{"compound": "C₅RuSe₅", "space_group": "C2/c", "system": "at 4 GPa", "method": "LDA", "hole mass (harmonic mean over directions) [m_e]": 1.009}
{"compound": "C10H8Br2Cl2N2Pt", "space_group": "P-1", "observed": "volume 13.07 Å³/atom (150 K, diffraction)", "method": "r²SCAN+D3(BJ)", "volume [Å³/atom]": 12.8}
{"compound": "Ba2Au5Sb2P", "space_group": "P-4m2", "method": "HSE", "remark": "doubtful: it includes the strain energy of another functional's geometry", "formation energy [eV/atom]": -0.49}
{"compound": "Al2TeSe", "space_group": "P3m1", "method": "MS-B86bl", "remark": "doubtful: it includes the strain energy of another functional's geometry", "formation energy [eV/atom]": -0.54}
{"compound": "HfPtSi", "space_group": "P6̄2m", "system": "lattice fixed to that of TiPtSi", "method": "r²SCAN", "bulk modulus [GPa]": 287}
{"compound": "Y₂FeC", "space_group": "Immm", "system": "-1% (001) biaxial strain", "method": "PBEsol+SOC", "net magnetic moment [μB/atom]": 0.18}
{"compound": "GaAl₂PAs₂", "space_group": "Imm2", "system": "-2% (100) biaxial strain", "method": "GW (G0W0 from PBEsol)", "theoretical smallest direct gap [eV]": 2.300}
{"compound": "Cu₄Si", "space_group": "I4/m", "system": "uniaxially strained by +0.5% along [110]", "method": "GGA-PBEsol", "density of states within about 0.2 eV of the Fermi level [states/eV per atom]": 0.259, "energy relative to the unstrained cell [meV/atom]": 0.139, "uniaxial stress, positive in tension [GPa]": 0.724}
{"compound": "CsSrBiBr₆", "space_group": "P3̄1c", "method": "r²SCAN", "theoretical smallest direct gap [eV]": 4.168}
{"compound": "YTi₂S₄I", "space_group": "P4/mmm", "method": "r²SCAN", "lattice constant a [Å]": 4.691, "lattice constant c [Å]": 9.372, "density [g/cm³]": 3.541, "mean distance to the nearest neighbour [Å]": 2.474, "shortest distance from I to its first shell of neighbours [Å]": 2.754, "longest distance from I to its first shell of neighbours [Å]": 2.754}
{"compound": "PbH3F", "space_group": "Pnma", "method": "rev-vdW-DF2", "volume [Å³/atom]": 16.1}
{"compound": "In₄SnC₂S", "space_group": "P6̄m2", "method": "TPSS", "remark": "doubtful: it includes the strain energy of another functional's geometry", "formation energy [eV/atom]": 0.45}